We ran PBE on CoFeB2 [No. 119] (-2.25% equibiaxial strain in (001)) and found that its net magnetic moment is 0.39 μB per atom.
When Al3PAsSb [No. 156] (ε_[11-20] = -1%, uniaxial) is calculated with PBE0, the calculated band gap is 1.76 eV.
We ran PBE on Ga2MgGeN4 [No. 82] (+0.75% equibiaxial strain in (001)) and found that its calculated band gap is 1.97 eV.
When a sheet of HfZrSe4 is calculated with LDA (remark: doubtful: the gap is so narrow that the bands may be inverted), the mean electron effective mass is 0.28 electron masses.
When CoFe2Si [No. 123] is calculated with PET-OMat-S (machine-learned potential) (remark: without LO-TO splitting), the highest zone-center phonon frequency is 349 cm⁻¹.
We ran SCAN on calcium fluoride [No. 225] and found that its volume is 13.3 Å³ per atom. Experimentally, CaF2 (Fm-3m) has a volume of 13.59 Å³/atom (diffraction).
When InBN2 [No. 156] is calculated with vdW-DF-C09, the elastic constant C11 is 125.1 GPa, the elastic constant C12 is 235.4 GPa, the elastic constant C13 is 102.7 GPa, the elastic constant C33 is 530.6 GPa and the elastic constant C44 is 53.42 GPa.
We ran PET-OMat-S (machine-learned potential) on Rb2FCl [No. 28] (ε_[100] = -1%, uniaxial) and found that its volume is 33.0 Å³ per atom.
We ran PBE+D3(BJ) on KBH8O7 [No. 2] (remark: doubtful) and found that its mean electron effective mass is 2.70 electron masses.
When MnGe4Se2Te3 [No. 107] (ε_[001] = +1%, uniaxial) is calculated with SevenNet-l3i5 (machine-learned potential), the energy relative to the unstrained cell is 0.357 meV/atom and the uniaxial stress, positive in tension is 0.447 GPa.
When AuLiSb [No. 129] (-1% equibiaxial strain in (100)) is calculated with r2SCAN, the density of states within about 0.2 eV of the Fermi level is 0.470 states/eV per atom, the energy relative to the unstrained cell is 1.316 meV/atom and the mean in-plane stress, positive in tension is -0.770 GPa.
When W4TaGe3Si7 [No. 8] is calculated with r²SCAN+SOC (remark: doubtful: it includes the strain energy of another functional's geometry), the formation energy is -0.16 eV per atom.
When Na3Ba3BiP2 [P-6] (+3.6% shear strain between [0001] and [11-20]) is calculated with PBEsol, the hole mass (harmonic mean over directions) is 0.226 m_e, the energy relative to the unstrained cell is 2.971 meV/atom and the shear stress is 0.871 GPa.
When TaY2PO8 [No. 8] is calculated with MACE-MPA-0 (machine-learned potential), the lowest optical phonon at the zone centre (negative if imaginary) is -445.4 cm⁻¹.
We ran r2SCAN on alpha-cuprous aluminum tetrachloride and found that its lowest optical phonon at the zone centre (negative if imaginary) is 33.73 cm⁻¹.
We ran LDA on Si4CGe3 [Amm2] (+1% uniaxial strain along [010]) and found that its density of states within about 0.2 eV of the Fermi level is 0.111 states/eV per atom.
We ran GFN1-xTB (tight binding) on Ti5ZrN6 [No. 12] and found that its volume is 9.3 Å³ per atom.
We ran optB88-vdW on MoTa4S8 [No. 164] and found that its volume is 18.2 Å³ per atom.
When GaScMgO4 [No. 160] (ε_[0001] = +4.5%, uniaxial) is calculated with PET-OMat-S (machine-learned potential), the energy relative to the unstrained cell is 11.60 meV/atom and the uniaxial stress, positive in tension is 7.106 GPa.
When InSc2GaN4 [No. 139] is calculated with MACE-MPA-0 (machine-learned potential), the formation energy is -0.86 eV per atom.
We ran PBEsol on cinnabar mercury telluride [No. 152] and found that its formation energy is -0.13 eV per atom. In experiments on HgTe (F-43m), the formation enthalpy is -33.89 kJ/mol.
We ran mBJ on orthorhombic MgSiN2 [Pna21] (-0.8% biaxial strain in the (001) plane) and found that its hole mass (harmonic mean over directions) is 1.721 m_e.
We ran PBEsol on ordered Mg0.5Zn0.5O [No. 26] (ε_[100] = +1%, uniaxial) and found that its lattice constant a is 3.303 Å, its lattice constant b is 5.585 Å, its lattice constant c is 5.142 Å, its density is 4.261 g/cm³, its mean distance to the nearest neighbour is 1.970 Å and its shortest distance from O to its first shell of neighbours is 1.966 Å.
When Al3Cu2Ir [No. 65] (+3.6% equibiaxial strain in (001)) is calculated with PBEsol, the density of states within about 0.2 eV of the Fermi level is 0.288 states/eV per atom, the energy relative to the unstrained cell is 17.76 meV/atom and the mean in-plane stress, positive in tension is 6.354 GPa.